First-principles data

| Formula | Space group | Case | Method | Remark | Result | expt. |
|---|---|---|---|---|---|---|
| TiZrS4 | P-6m2 | - | PBE+D3(BJ) | - | energy of formation -1.36 eV per atom | - |
| Ag2PbSnS5 | P3m1 | - | DFT-LDA | - | volume 19.7 Å³ per atom | - |
| hexagonal dilithium peroxide | P6$_{3}$/mmc, No. 194 | +0.75% (0001) biaxial strain | PBE0@PBE | - | theoretical band gap 5.23 eV | unstrained LiO (P63/mmc): optical gap = 3.0 eV (powder, 295 K, UV/Vis diffuse reflectance) |
| Na$_{2}$BaMgPNO$_{8}$ | P3, No. 143 | [11$\bar{2}$0] axis strained by +3.6%, remaining dimensions unchanged | PBE0@PBE | - | theoretical band gap 6.90 eV | - |
| MgHg$_{2}$N$_{2}$ | P$\bar{3}$m1, No. 164 | - | DFT (PBE) | - | volume 14.7 Å³ per atom | - |
| Zr$_{3}$C | P6$_{3}$22, No. 182 | - | SevenNet-l3i5 (machine-learned potential) | - | elastic constant C44 37.32 GPa | - |
| GeSi$_{3}$O$_{8}$ | Pmmm, No. 47 | - | rigid-ion Morse (force field) | - | volume 8.6 Å³ per atom | - |
| NbW$_{4}$GeSi$_{9}$ | I4mm, No. 107 | - | MACE-MPA-0 (machine-learned potential) | without LO-TO splitting | top optical phonon 406 cm⁻¹ | - |
| Zr$_{2}$GeSiO$_{8}$ | I$\bar{4}$, No. 82 | -3.6% [001] uniaxial strain | HSE06@PBE | - | theoretical band gap 6.21 eV | - |
| simple cubic elemental tin | - | - | DFT-LDA | - | volume 27.0 Å³ per atom | Sn (I41/amd): volume = 27.05 Å³/atom (diffraction) |
| TaZrSi$_{2}$ | R$\bar{3}$m, No. 166 | - | revPBE | doubtful: it includes the strain energy of another functional's geometry | energy of formation -0.39 eV per atom | - |
| TaNbN$_{2}$ | C2, No. 5 | -1.2% [100] uniaxial strain | revTPSS | doubtful | mean electron mass 0.47 electron masses | - |